First-principles data

When barium hafnium zirconium oxide (Ba<sub>3</sub>Hf<sub>2</sub>ZrO<sub>9</sub>) (space group P-3m1) is calculated with PBE, the electron effective mass is 0.47 m_e.
We ran PBE on Ba2YTaO6 (space group Fm-3m) (+2% uniaxial strain along [110], other dimensions held) and found that its static ε<sub>r</sub> is 80.9. When unstrained Ba2YTaO6 (Fm-3m) is measured, the static permittivity is 37.3 (ceramic, microwave frequency).
When tungsten phosphide (WP<sub>2</sub>) (space group Cmc2<sub>1</sub>) (under uniaxial strain of +2.4% in the [100] direction) is calculated with LDA, the unit-cell edge length a is 3.209 Å, the lattice parameter b is 11.04 Å, the c-axis length is 4.900 Å, the crystal density is 9.411 g/cm³, the average nearest-neighbor distance is 2.257 Å and the minimum distance from W to its nearest neighbors is 2.466 Å. As measured, WP2 (beta, orthorhombic, Cmc21) has a = 3.165, c = 4.973 Å (Cmc21 setting, on the paper's own axes). As measured, unstrained WP2 (MoP2 type, Cmc21) has a density of 9.17 g/cm³.
When Fe2PtPd3Ni2 (space group Amm2) is calculated with PBEsol, the net magnetic moment μ is 1.12 μB per atom.
When Al<sub>3</sub>PAs<sub>2</sub> (space group Imm2) is calculated with LDA, the formation energy is -0.54 eV per atom.
When Mo<sub>2</sub>SSe<sub>3</sub> (space group P3m1) (ε<sub>biax</sub> = +1.5% in the (0001) plane) is calculated with LDA, the volume per atom is 19.1 Å³/atom.
When manganese cobalt boride (MnCoB<sub>2</sub>) (space group Pmn2<sub>1</sub>) is calculated with PBEsol, the volume per atom is 7.8 Å³/atom.
When ilmenite CdTiO3 (space group R-3) is calculated with PBE, the static ε<sub>r</sub> is 23.7. Experimentally, it has a static permittivity of 27 (powder, in the basal plane, infrared reflectance).
When Si3C (space group P-4m2) (+3.6% biaxial strain in the (001) plane) is calculated with SevenNet-0 (machine-learned potential) (remark: doubtful: it relaxed to a cell whose proportions differ from the given one's by over 8%; without LO-TO splitting), the maximum zone-center phonon frequency (no LO-TO splitting) is 585 cm⁻¹.
When gallium aluminum arsenide (GaAl<sub>2</sub>As<sub>3</sub>) (space group P3m1) (under uniaxial strain of -0.8% in the [1-100] direction) is calculated with GW (G₀W₀@PBE), the calculated band gap is 1.78 eV.
We ran PET-OMat-S (machine-learned potential) on iridium platinum nickel silicide (IrPt<sub>2</sub>NiSi<sub>4</sub>) (space group Pm) (ε<sub>biax</sub> = -1.5% in the (001) plane) and found that its volume per atom is 14.1 Å³/atom.
We ran r2SCAN on a 2D form of hafnium zirconium tin telluride (HfZrSn<sub>2</sub>Te<sub>8</sub>) and found that its work function Φ is 5.23 eV.
When Ba<sub>2</sub>Sb<sub>2</sub>O<sub>5</sub> (space group P2<sub>1</sub>/c) is calculated with PBE, the formation energy is -2.07 eV per atom.
We ran PET-MAD-S 1.6 (machine-learned potential) on GeSi<sub>7</sub> (space group Pm) and found that its volume per atom is 20.5 Å³/atom.
When InGa<sub>3</sub>Se<sub>3</sub>S (space group P3m1) (ε<sub>biax</sub> = +2.4% in the (0001) plane, all other strains zero) is calculated with PBE+D3(BJ), the hole effective mass (harmonic mean over directions) is 0.163 m_e, the strain-induced change in total energy is 9.373 meV/atom and the average in-plane normal stress (+ tensile, − compressive) is 2.373 GPa.
We ran PBE on Ho4Co7Si2 (space group Pbam) and found that its volume per atom is 15.8 Å³/atom.
We ran PBEsol on antifluorite Li2Te (space group Fm-3m) (-3% uniaxial strain along [001]) and found that its strain-induced change in total energy is 2.485 meV/atom and its axial stress under uniaxial loading (tensile positive) is -1.171 GPa.
We ran PET-OMat-S (machine-learned potential) on CdZnP4 (space group F222) (remark: without LO-TO splitting) and found that its maximum zone-center phonon frequency (no LO-TO splitting) is 452 cm⁻¹.
When strontium hafnium zinc germanide (SrHfZn<sub>6</sub>Ge<sub>3</sub>) (space group P-6) (ε<sub>biax</sub> = -0.8% in the (0001) plane) is calculated with PBEsol, the lattice strain Δd/d<sub>0</sub> of the (0001) planes is 0.611 %.
We ran LDA on yttrium gallium aluminum nitride (Y<sub>2</sub>GaAl<sub>3</sub>N<sub>6</sub>) (space group P3m1) (remark: doubtful) and found that its static ε<sub>r</sub> is 43.0.
When yttrium scandium aluminum nitride (YSc<sub>2</sub>AlN<sub>4</sub>) (space group P4mm) is calculated with MACE-MPA-0 (machine-learned potential), the formation energy is -1.52 eV per atom.
When GaAlNP (space group P3m1) is calculated with LDA, the Hill-averaged shear modulus G<sub>H</sub> is 66.81 GPa, the Hill Young's modulus E<sub>H</sub> is 169.5 GPa, the second-order elastic constant C<sub>11</sub> is 213.3 GPa, the second-order elastic constant C<sub>12</sub> is 80.44 GPa, the second-order elastic constant C<sub>13</sub> is 61.76 GPa and the second-order elastic constant C<sub>33</sub> is 265.1 GPa.
When CoZnO2 (space group P3m1) (+2.4% biaxial strain in the (0001) plane) is calculated with PBEsol, the net magnetic moment μ is 0.74 μB per atom.
When Ge<sub>2</sub>VSbS<sub>5</sub> (space group P3m1) is calculated with HSE03 (remark: doubtful: the step to a band edge, which was taken from another method's bands, may not hold here), the calculated band gap is 0.44 eV.
We ran PET-MAD-S 1.6 (machine-learned potential) on a 2D form of GeC (-0.8% uniaxial strain along the shortest lattice vector) (remark: without LO-TO splitting) and found that its maximum zone-center phonon frequency (no LO-TO splitting) is 859 cm⁻¹.
When NaBr (space group Pm-3m) is calculated with r2SCAN, the volume per atom is 25.1 Å³/atom. When NaBr (Fm-3m) is measured, the volume is 26.64 Å³/atom (diffraction).
When Ti3Hf2C2N3 (space group Cm) (-1.5% biaxial strain in the (010) plane) is calculated with PBE, the density of electronic states g(E) within roughly 0.2 eV on either side of the Fermi level is 0.303 states/eV per atom.
When hafnium nickel silicide (Hf<sub>3</sub>Ni<sub>2</sub>Si<sub>3</sub>) (space group Cmcm) is calculated with SevenNet-0 (machine-learned potential), the formation energy is -0.89 eV per atom.
When cobalt niobium oxide (CoNb<sub>2</sub>O<sub>6</sub>) (space group P4<sub>2</sub>/mnm) is calculated with MACE-MPA-0 (machine-learned potential), the lowest zone-center optical phonon frequency (negative if imaginary) is -117.1 cm⁻¹.
We ran PET-OMat-S (machine-learned potential) on Tl2NiZrTe4 (space group I-42m) and found that its formation energy is -0.34 eV per atom.
When barium strontium titanium oxide (BaSrTi<sub>2</sub>O<sub>6</sub>) (space group Amm2) (under uniaxial strain of +0.5% in the [100] direction) is calculated with PBE, the calculated lowest direct band-gap energy E<sub>dir</sub> is 2.281 eV. In experiments on BaSrTi2O6 (alloy, Pm-3m), the smallest direct gap is 3.96 eV (film, optical transmittance).
When Ga<sub>5</sub>P<sub>2</sub>Bi<sub>3</sub> (space group Imm2) is calculated with PBE, the longest Bi bond length in the first coordination shell is 2.796 Å.